Computed values

With GGA-PBE, we obtain for FeNiSn2 [P6/mmm] (at 12 GPa) a density of states within about 0.4 eV of the Fermi energy of 0.703 states/eV per atom, a degree of spin polarisation around E$_{F}$ of -28.40 % and a largest single-site spin moment (m$_{max}$) of 1.523 μ_B.
Calculations on an ultrathin sheet of sodium tetrachlorobismuthate (NaBiCl$_{4}$) with GGA-PBEsol yield an ionization potential of 7.5 eV.
With GGA-PBEsol, we obtain for MoRu [No. 187] a density of states within about 0.2 eV of the Fermi energy of 0.892 states/eV per atom and a mean carrier speed at the Fermi energy of 5.115 10⁵ m/s.
With RPBE, we obtain for Na$_{6}$MnTe$_{4}$ [No. 186] (↑↓↑↓ spin stacking of (0001) planes) a largest single-site spin moment (m$_{max}$) of 4.420 μ_B.
With GGA-PBE, we obtain for an ultrathin sheet of ordered Cd$_{0.5}$Zn$_{0.5}$Cl$_{2}$ (in-plane ε$_{xx}$ = ε$_{yy}$ = +2%) a strain energy of 3.515 meV/atom and an avg. in-plane σ$_{2D}$ (tension > 0) of 0.878 N/m.
With HSE06@PBE, we obtain for ordered Hf$_{0.5}$Zr$_{0.5}$O$_{2}$ [No. 59] (+1% strain applied along the [010] axis) a theoretical minimum direct band gap of 6.173 eV.
With HSE06@PBE, we obtain for InGa$_{3}$Se$_{3}$S [No. 156] (-1% biaxial strain parallel to (0001)) a theoretical band gap of 1.6 eV.
Calculations on Al5As4Sb [I-4m2] (+1% biaxial strain in the (001) plane) with HSEsol yield a theoretical band gap of 1.8 eV.
With GGA-PBEsol, we obtain for NbMnB$_{2}$ [No. 38] (in the ferromagnetic phase) a net spin moment of 0.5 μB/atom.
Calculations on Nb$_{2}$Mo$_{2}$CP$_{3}$ [No. 156] with rev-vdW-DF2 yield a density of states within about 0.2 eV of the Fermi energy of 0.314 states/eV per atom.
With HSEsol, we obtain for an ultrathin sheet of vanadium(III) oxide chloride (VOCl) a largest single-site spin moment (m$_{max}$) of 1.856 μ_B.
With PET-MAD-S 1.6 (machine-learned potential), we obtain for Cs6ZnSnS6 [Cm] a ΔH$_{f}$ of -1.3 eV per atom.
Calculations on InScO$_{3}$ [No. 12] with GGA-PBE yield an orientationally averaged effective hole mass (harmonic average) of 2.829 m_e.
Calculations on an ultrathin sheet of GaBCO with HSE06 hybrid DFT (remark: doubtful) yield an ionization potential of 6.9 eV.
With PET-MAD-S 1.6 (machine-learned potential), we obtain for HfWO$_{4}$ [No. 7] (-0.8% biaxial strain parallel to (010)) a volume of 11 Å^3/atom.
With MACE-MPA-0 (machine-learned potential), we obtain for ZrPtNi$_{2}$Si$_{4}$ [No. 6] (+3% [010]/[001] shear strain) a strain energy of 1.809 meV/atom and a shear stress component of 1.289 GPa.
Calculations on Tl$_{6}$BiSbO$_{6}$ [No. 8] with GGA-PBE yield a ΔH$_{f}$ of -0.8 eV per atom.
With PW91, we obtain for GePb7 [P-43m] a volume of 41 Å^3/atom.
Calculations on Hf2CN [P4/mmm] (on the lattice of Ti2CN) with SevenNet-l3i5 (machine-learned potential) yield a B$_{0}$ of 546 GPa.
Calculations on thallium manganese trifluoride (TlMnF$_{3}$) [No. 221] (+1.5% strain applied along the [001] axis) with r2SCANh yield a theoretical band gap of 3.9 eV.
With Stillinger-Weber (force field), we obtain for CdZn3S2Te2 [Cmm2] a volume of 25 Å^3/atom.
Calculations on ordered MoSe$_{0.25}$Te$_{1.75}$ [No. 6] (+1% strain applied along the [100] axis) with PBE+D3(BJ) yield a volume of 24 Å^3/atom.
Calculations on Sr$_{3}$Nb$_{2}$SnO$_{9}$ [No. 164] with WC yield a density of states within about 0.4 eV of the Fermi energy of 0.271 states/eV per atom.
Calculations on BaSrNb2O6 [Fm-3m] with vdW-DF-cx yield a B$_{0}$ of 186 GPa.
Calculations on orthorhombic barium titanium oxide with GGA-PBEsol yield a unit cell dimension a of 3.955 Å, a length of lattice vector b of 5.654 Å, a unit-cell edge length c of 5.672 Å, a ρ of 6.106 g cm⁻³, a mean NN distance of 2.072 Å and a shortest Ba nearest-neighbour distance of 2.754 Å. When it is measured, a = 3.99, b = 5.669, c = 5.682 Å (diffraction, on the paper's own axes). When BaTiO3 (perovskite, P4mm) is measured, the density is 6 g/cm³ (approximate).
With r2SCAN meta-GGA, we obtain for Mg$_{3}$GeO$_{4}$ [No. 8] (remark: doubtful: it includes the strain energy of another functional's geometry) a ΔH$_{f}$ of -2.4 eV per atom.
Calculations on an ultrathin sheet of zinc dichloride (ZnCl$_{2}$) with GGA-PBE (remark: without LO-TO splitting) yield a highest optical phonon frequency at Γ of 268 cm^-1.
Calculations on TaMoSe$_{4}$ [No. 187] (+1.2% strain applied along the [1-100] axis) with PBE+D3(BJ) yield a volume of 21 Å^3/atom.
With r2SCAN+rVV10, we obtain for VSi$_{3}$ [No. 223] (at the lattice parameters of VGe$_{3}$) a net spin moment of 0.4 μB/atom.
With GGA-PBEsol, we obtain for AgAu$_{2}$ [No. 65] a ρ of 16.09 g cm⁻³, a mean NN distance of 2.711 Å, a unit cell dimension a of 4.628 Å, a length of lattice vector b of 8.093 Å, a unit-cell edge length c of 2.765 Å and an average nearest-neighbor distance at the 14-coordinate Ag site of 2.983 Å.
Calculations on HgMnSSe [No. 156] with MACE-MPA-0 (machine-learned potential) (remark: not the ground state) yield a ΔH$_{f}$ of -0.3 eV per atom.
With vdW-DF-C09, we obtain for Hf$_{2}$ZrSSe$_{5}$ [No. 156] (+1.6% biaxial strain parallel to (0001)) a volume of 25 Å^3/atom.